Computed values

compound & space group & system & experiment & functional & remark & result \\
\hline
TaNb2WC2 & P3m1 & - & - & DFT-PBE & - & volume per atom 14 A^3/atom \\
In6N5P & P3m1 & - & - & PET-MAD-S 1.6 (machine-learned potential) & - & Hill-averaged shear modulus G_H 44.11 GPa; Hill Young's modulus E_H 117.8 GPa; C11 180.4 GPa; C12 92.84 GPa; C13 82.08 GPa; C33 201.3 GPa \\
Zn2SeTe & P3m1 & -1.2% uniaxial strain parallel to [0001] & - & Stillinger-Weber (force field) & - & energy relative to the unstrained structure 0.976 meV/atom; axial stress under uniaxial loading (tensile positive) -1.015 GPa \\
MgCd2ZnO4 & P3m1 & -1.5% biaxial strain in the (11-20) plane & - & r2SCAN+D4 & - & directional harmonic mean hole mass ⟨1/m_h*⟩⁻¹ 0.540 m₀ \\
YGdCuO4 & Cmcm & same cell size and shape as LaGdCuO4 & - & DFT-PBEsol & - & net spin moment 1.0 μB/atom \\
CuAu-type InGaAs2 & - & - & - & DFT-PBE & - & lowest zone-center optical phonon frequency (negative if imaginary) 59.64 cm⁻¹ \\
GaBP2 & P-3m1 & - & - & rVV10 & doubtful: it relaxed to a cell whose proportions differ from the given one's by over 8% & formation energy from the elements 0.3 eV per atom \\
elemental sulfur (S) & Pm-3m & - & S (Fddd): density = 2 g/cm³ (293 K) & DFT-PBE & - & density 3.107 g/cm³; average nearest-neighbor distance 2.578 Å; a 2.578 Å; mean S-site bond distance (CN = 6) 2.578 Å \\
MoRuSi & F-43m & - & - & PET-OMat-S (machine-learned potential) & - & v_L (polycrystal) 6.478 km/s; v_t (polycrystal) 3.200 km/s; Θ_D (elastic) 421.7 K \\
trigonal tellurium & - & - & shear modulus = 15.7 GPa (A8), Young's modulus = 40 GPa (hexagonal), Poisson's ratio = 0.33 (hexagonal) & PET-OMat-S+D3(BJ) (machine-learned potential) & - & Hill-averaged shear modulus G_H 12.36 GPa; Hill Young's modulus E_H 33.04 GPa; structural energy difference relative to the P3221 form 0.13 meV/atom; VRH Poisson's ratio 0.337 \\
Sn2SSe & Pmm2 & - & - & PET-OMat-S (machine-learned potential) & - & volume per atom 27 A^3/atom \\
Hf3S5Se & P3m1 & - & Hf3S5Se (alloy, P-3m1): band gap = 1.73 eV (300 K, optical absorption edge) & DFT-PBE & - & calculated E_g 0.5 eV \\
silver metaniobate (AgNbO3) & Fd-3m & - & - & r2SCAN+D3(BJ) & doubtful & directional harmonic mean hole mass ⟨1/m_h*⟩⁻¹ 1.093 m₀ \\
MoV3O8 & C2/m & +1.5% biaxial strain in the (001) plane & - & DFT (LDA) & - & density of states within about 0.4 eV of the Fermi energy 0.676 states/eV per atom; spin polarization near E_F 48.72 %; max. atomic spin moment m_s 1.272 μ_B \\
AuCuSn2 & Pnnm & - & - & DFT-PBE & - & density of states within about 0.2 eV of the Fermi energy 0.337 states/eV per atom \\
In8Te3Se3S2 & P3m1 & +4.5% shear strain between [1-100] and [0001] & - & PBE+D3(BJ) & - & energy relative to the unstrained structure 1.611 meV/atom; shear stress σ_s 0.312 GPa \\
Nb3TaCN3 & Pmm2 & - & - & PET-OMat-S (machine-learned potential) & - & volume per atom 11 A^3/atom \\
AuBi3 & P4/mmm & - & - & rSCAN & - & density of states within about 0.2 eV of the Fermi energy 0.439 states/eV per atom \\
ScAlN2 & P-6m2 & - & - & DFT-PBE & - & m_e* 0.25 m₀ \\
strontium titanium trioxide (SrTiO3) & P4mm & - & SrTiO3 (Pm-3m): band gap = 3.2 eV (298 K) & HSEsol & - & calculated E_g 3.2 eV \\
CuGaAsF & I2_12_12_1 & - & - & DFT-PBE & doubtful & mean F-site bond distance (CN = 4) 2.512 Å \\
SnSiO4 & Cmmm & +0.8% uniaxial strain parallel to [100] & - & GW (G₀W₀@PBE) & - & calculated direct gap E_g,dir 4.053 eV \\
Cd3ZnS2Se2 & Cmm2 & - & - & DFT-PBE & - & directional harmonic mean hole mass ⟨1/m_h*⟩⁻¹ 0.253 m₀ \\
PdAuSn6Bi2 & P2 & biaxially strained by +2.4% in the (100) plane & - & DFT-PBEsol & doubtful & density of states within about 0.2 eV of the Fermi energy 0.390 states/eV per atom \\
WMo3Se5Te3 & P3m1 & - & - & rev-vdW-DF2 & - & a 3.389 Å; c 26.80 Å; density 7.783 g/cm³; average nearest-neighbor distance 2.595 Å; minimum distance from Mo to its nearest neighbors 2.548 Å; d_max from Mo to its first coordination shell 2.718 Å \\
LiSbSe2 & P3m1 & - & - & HSE06+D3(BJ) & - & calculated direct gap E_g,dir 0.649 eV \\
In3PAsSb & Imm2 & - & - & DFT-r2SCAN & doubtful: it includes the strain energy of another functional's geometry & formation energy from the elements -0.3 eV per atom \\
zinc germanium dinitride (ZnGeN2) & P-6m2 & - & - & PBE+D3(BJ) & doubtful & density of states within about 0.2 eV of the Fermi energy 0.340 states/eV per atom \\
HfZr3Si4 & Pm & - & - & DFT (LDA) & - & density 6.943 g/cm³; average nearest-neighbor distance 2.570 Å; a 6.882 Å; lattice constant b 3.749 Å; c 10.47 Å; lattice angle β of the conventional cell 90.00 deg \\
Ni2GeSi & P2_1/m & - & - & DFT-PBEsol & - & formation energy from the elements -0.5 eV per atom \\
GeSi3 & P3m1 & uniaxial [0001] strain of +1.6%, laterally clamped & - & PBE0@PBE & - & calculated E_g 1.6 eV \\
InGaTe2 & - & sheet & - & PET-OMat-S (machine-learned potential) & without LO-TO splitting & highest-frequency Γ mode without LO–TO splitting 231 cm⁻¹ \\